* MnCoPtSn [F-43m]: r²SCAN maximum local magnetic moment 3.98 μ_B, μ_0M 1.14 T, absolute value of the spin polarization at E_F 90 %, FM stabilisation energy against the most favourable competing order 141 meV per magnetic atom
* Pt2 Re2 Ta5 [I4/mmm, #139]: r²SCAN formation enthalpy -0.53 eV atom⁻¹
* Cr2 O12 Ti1 Zr2 [C2/c, #15]: r²SCAN mass per unit volume 2.84 g/cm3, signed distance to the hull of all other phases (positive above) 44 meV per atom, E_coh 6.03 eV atom⁻¹
* Co4 Fe7 Ga1 [P-1, #2]: r²SCAN magnetic moment 2.20 μB per atom
* C5 Sc4 Ta2 [P2/m, #10]: r²SCAN bulk elastic modulus 179 GPa
* Mn1 O4 Sn1 Zn1 [P4122, #91]: r²SCAN mean atomic volume 12.0 A^3/atom
* K1 Rh1 Sb1 [P4/nmm, #129]: r²SCAN bulk elastic modulus 14 GPa
* TlTaO3 [P4mm]: r²SCAN+rVV10 mass per unit volume 10.82 g/cm3, signed distance to the hull of all other phases (positive above) 72 meV per atom, E_coh 6.29 eV atom⁻¹
* As1 Cu1 Ga2 Se2 [I-4m2, #119]: r²SCAN magnetic moment 0.00 μB per atom
* monoclinic Cu2GeS3: HSE06 calculated smallest direct band-gap energy E_g,dir 1.20 eV, calculated band gap with SOC 1.19 eV; vs measured: band gap 1.65 eV (powder, 295 K, quantum-efficiency edge)
* As4 Be1 Si2 Zn1 (100) surface [I-4, #82]: r²SCAN surface energy γ 0.90 J/m2
* Cs1 F6 Fe1 Na1 Rb1 [F-43m, #216]: r²SCAN+U mass per unit volume 4.31 g/cm3, signed distance to the hull of all other phases (positive above) 5 meV per atom
* Ba1 Ga6 Ru2 [I4/mmm, #139]: r²SCAN magnetic moment 0.00 μB per atom
* Be3 Hg1 I6 [R-3, #148]: r²SCAN+rVV10 mass per unit volume 5.06 g/cm3, signed distance to the hull of all other phases (positive above) 81 meV per atom, E_coh 2.62 eV atom⁻¹
* Lu1 P3 Sc2 [P-3m1, #164]: r²SCAN magnetic moment 0.00 μB per atom
* δ3-MoN, spin polarization neglected: r²SCAN mass per unit volume 9.09 g/cm3, E_coh 5.72 eV atom⁻¹, total DOS at the Fermi energy 0.337 per eV per atom; vs measured: MoN (hexagonal): density 9.18 g/cm³ (theoretical (full) density)